At the r2SCAN+rVV10 level, LaIr2As2 (P4/nmm) shows an average volume per atom of 18.5 Å³ per atom.
According to RPBE, the (001) face of manganese iron germanide Mn2FeGe3 (Cmmm) has an energy of nitrogen adsorption with the revised Perdew–Burke–Ernzerhof (RPBE) functional of -0.56 eV.
At the r²SCAN level, the (001) face of orthorhombic BiCrO3 shows a surface energy γ of 1.17 J/m².
According to HSE06, Ca3GeSi2O9 (P-1) has a calculated energy band gap of 6.26 eV.
At the the study of a defect (r2SCAN, against HSE06's band edges) level, a palladium substitutional on silicon in CaSiP2 (P4_12_12) shows a defect formation energy E_f (EF at midgap, most favorable chemical potentials) of 2.77 eV.
At the r²SCAN level, BaPd3Cu2 intermetallic (P6/mmm) shows an average volume per atom of 18.1 Å³ per atom.
According to r2SCAN+rVV10, the (111) face of AsSe2 (C2) (remark: may be polar) has a surface energy γ of 0.39 J/m².
At the r2SCAN+rVV10 level, the (11-23) face of CdAlAsSe (R3m) shows a surface energy γ of 0.29 J/m².
At the r2SCAN+rVV10 level, TiV2Mo intermetallic (Immm) shows a G-modulus of 66 GPa and a Young's modulus of elasticity of 174 GPa.
At the G0W0 from r2SCAN (with r2SCAN's spin-orbit coupling added) level, HgZn3Se4 (Pmn21) shows a calculated minimum direct band gap (G0W0+SOC) of 1.79 eV and a calculated difference between the direct and fundamental band gaps (G0W0+SOC) of 0.00 eV.
At the PBEsol level, Rb3Pt4Tl4 intermetallic (I-43m) shows a ΔHf of -0.14 eV/atom.
At the HSE06 level, the sodium barium indium oxide NaBa2InO4 (P4/mmm) shows a calculated smallest valence-to-conduction band separation at the same k-point of 2.09 eV.
According to r²SCAN, the (010) surface of MgCd3S4 (Pmn21) has an ionization energy of 6.44 eV.
According to HSE06, PoO2 (Pbca) has an average volume per atom of 15.3 Å³ per atom. In experiments on PoO2 (Fm-3m), the volume is 15.33 Å³/atom (diffraction).
According to r2SCAN+rVV10, InAs2Te (P4/mmm) has a ΔHf of 0.00 eV/atom.
According to r²SCAN, Ta3Sb (Pm-3n) has a bulk modulus of 199 GPa.
At the G0W0 with spin-orbit coupling level, AlTaO4 (Pbcn) shows a calculated energy band gap of 5.51 eV.
At the r²SCAN level, the (100) face of double perovskite Sr2AlSbO6 shows a surface energy γ of 1.41 J/m².
At the r2SCAN+rVV10 level, Ge4(CO3)Br6·H2O (P2_1/m) shows a ΔHf of -0.84 eV/atom.
At the r²SCAN level, the (112) face of yttrium germanide Y2Ge5 (Pmmn) (remark: on (112), C next to Y, H to Ge and Y) shows a r2SCAN activation energy for dissociation of adsorbed CH4 of 1.52 eV, a dissociative adsorption barrier of gas-phase CH4 (r2SCAN) of 1.225 eV, an EFS(CH4 dissociation, adjacent fragments, r²SCAN) of 1.08 eV and an ETS for CH4 dissociation in r2SCAN of 1.22 eV.
According to r²SCAN, pyrochlore Tm2Ti2O7 has a bulk modulus of 212 GPa.
According to r²SCAN, the lanthanum aluminum silicide LaAl2Si2 (P-3m1) has a bulk modulus of 77 GPa.
At the r²SCAN level, the (001) face of gallium zirconium sulfide GaZr3S3 (P2_1/m) shows a surface energy γ of 0.41 J/m².
At the optB86b-vdW level, Y3C (C2/m) shows an average volume per atom of 24.9 Å³ per atom.